Calculated properties

crystal  space group  case  functional  remark  result  expt.
CsAlTe2  No. 140  Si_{Al}, 1 of 8 replaced  HSE06  -  calculated widest gap near the Fermi level 1.393 eV; calculated gap between filled and empty levels 0.541 eV; net spin moment of the cell 1 μB; largest spin moment on one atom 0.136 μB  -
4H-GeC  No. 186  -  r2SCAN0  -  calculated widest gap near the Fermi level 3.908 eV; calculated gap between filled and empty levels 3.908 eV  -
Al7PSb6  I-4m2  Zn substituting for Al (site 1 of 4), 1 in 14  HLE17  -  calculated widest gap near the Fermi level 1.272 eV; calculated gap between filled and empty levels 0.000 eV  -
CdHgS2  No. 160  Cu_{Hg}, 1 of 7 replaced  HSE06  doubtful  calculated widest gap near the Fermi level 0.571 eV; calculated gap between filled and empty levels 0.571 eV  -
CdZn2Se2Te  No. 8  Cl_{Se} (next to 4 Zn), 1 of 12 replaced  PBEsol  -  calculated widest gap near the Fermi level 0.752 eV; calculated gap between filled and empty levels 0.000 eV  -
Sr3SiO  Imma  -  HSE06  -  calculated widest gap near the Fermi level 0.606 eV; calculated gap between filled and empty levels 0.606 eV  Sr3SiO (Pnma): band gap = 0.84 eV (powder, diffuse reflectance)
Ni2Se3S  -  neutral Se-on-Ni antisite (next to 2 S and 4 Se) in a sheet, 36-atom cell  HISS  -  calculated widest gap near the Fermi level 0.685 eV; calculated gap between filled and empty levels 0.685 eV  -
Zr2Sn3S7Se3  P1  Ti substituting for Zr (next to 6 S), 1 in 4  rVV10  -  calculated widest gap near the Fermi level 0.569 eV; calculated gap between filled and empty levels 0.569 eV  -
Y2GeO5  No. 15  Se_{Ge}, 1 of 4 replaced  DD-RSH-CAM  -  calculated widest gap near the Fermi level 6.389 eV; calculated gap between filled and empty levels 6.389 eV  -
La2W3O12  No. 15  Cu_{W} (4-fold site), 1 of 6 replaced  HSEsol  doubtful: the cell isn't fully relaxed  calculated widest gap near the Fermi level 3.438 eV; calculated gap between filled and empty levels 3.438 eV; net spin moment of the cell 1 μB; largest spin moment on one atom 0.711 μB  -
cubic K3Bi  -  Se_{Bi}, 1 of 8 replaced  r2SCAN+D4  -  calculated widest gap near the Fermi level 0.630 eV; calculated gap between filled and empty levels 0.000 eV  -
Y3MoO6  No. 148  -  HSE06  doubtful  calculated widest gap near the Fermi level 3.023 eV  -